Computed values

Calculations on RuNi3Si4 (Pm) with DFT (LDA) yield a calculated band gap of 0.0 eV.
With DFT (PBE), we obtain for Ti2HfCN2 (P3m1) a volume of 11 Å³ per atom.
With optB88-vdW, we obtain for hexagonal boron phosphide (BP) (P6₃/mmc, No. 194) a volume of 16 Å³ per atom. Experimentally, BP (F-43m) has a volume of 11.77 Å³/atom (diffraction).
Calculations on hexagonal InGaS₂ (P-6m2, No. 187) with DFT (LDA) yield a bulk modulus of 37 GPa.
Calculations on orthorhombic Nb₄AsP₃ (Pmm2, No. 25) (+1.5% axial strain in the [010] direction) with r²SCAN+rVV10 (remark: doubtful) yield a density of states within about 0.2 eV of the Fermi level of 0.119 states/eV per atom.
Calculations on Ta2NbMoC4 (R3m) (on the lattice of Hf2NbMoC4) with DFT (PBE) yield a mean distance to the nearest neighbour of 2.253 Å and a mean distance from the Ta site to its 6 nearest neighbours of 2.269 Å.
Calculations on tetragonal nickel oxide (NiO) (P4₂/mmc, No. 131) (+1% axial strain in the [100] direction) with DFT (LDA) (remark: without LO-TO splitting) yield a highest zone-center phonon frequency of 695 cm⁻¹. In the lab, unstrained NiO (R-3m) shows a highest zone-centre phonon of 398.6 cm⁻¹ (295 K, infrared reflectivity).
Calculations on cubic RuCo₃ (Pm-3m, No. 221) with DFT (PBEsol) yield a density of states within about 0.2 eV of the Fermi level of 1.607 states/eV per atom, a mean Fermi velocity of 2.733 10⁵ m/s, a spin polarisation near the Fermi level of -4.01 % and a largest spin moment on one atom of 1.030 μB.
Calculations on orthorhombic AlB₆P₇ (Fmm2, No. 42) with vdW-DF (remark: doubtful: it includes the strain energy of another functional's geometry) yield a formation energy of 0.0 eV per atom.
With DFT (PBE), we obtain for tetragonal Sr₂ZrSnO₆ (I4/m, No. 87) a density of 5.715 g/cm³, a mean distance to the nearest neighbour of 2.195 Å, a lattice constant a of 5.790 Å, a lattice constant c of 8.339 Å and a shortest distance from Sn to another atom of 2.080 Å.
Calculations on monoclinic iron phosphorus trisulfide (FePS₃) (C2/m, No. 12) (+2.4% biaxial strain in (001), no Poisson relaxation) with DFT (r2SCAN) (remark: not the ground state) yield a net magnetic moment of 0.0 μB per atom.
With SevenNet-0 (machine-learned potential), we obtain for ZrTa3Si4 (Pm) (at 2 GPa) a volume of 16 Å³ per atom.